Formula  Symmetry  Case  Method  Result  experiment
Sr3P2  P-3m1  -  PBEsol  cell volume per atom 30 A^3/atom  -
ZnCdSe2  Pmc21  -  PBEsol  cell volume per atom 25 A^3/atom  -
SrCO3  R3m  -1.5% biaxial strain in the (11-20) plane  r²SCAN  strain energy 2.634 meV atom⁻¹; mean in-plane stress (negative in compression) -1.885 GPa  -
Hf2Zr2O  P-3m1  -  r2SCAN+rVV10  electronic density of states near the Fermi level (within about 0.2 eV) 0.685 states/eV per atom  -
Cu2Se  Pn-3m  -  r²SCAN  frequency of the lowest Γ-point optical mode (negative values denote imaginary frequencies) -30.70 cm^-1  -
Y2Se3  C2/m  +1.5% biaxial strain in the (001) plane  r²SCAN  cell volume per atom 29 A^3/atom  -
NiAs-type TiS  -  -  PBEsol  cell volume per atom 14 A^3/atom  volume 15.18 Å³/atom (diffraction)
AgBiOSe  P4/nmm  -3% biaxial strain in the (110) plane  HSE06  computed smallest valence-to-conduction band gap at the same k-point 1.316 eV; strain energy 17.50 meV atom⁻¹; mean in-plane stress (negative in compression) -5.179 GPa  -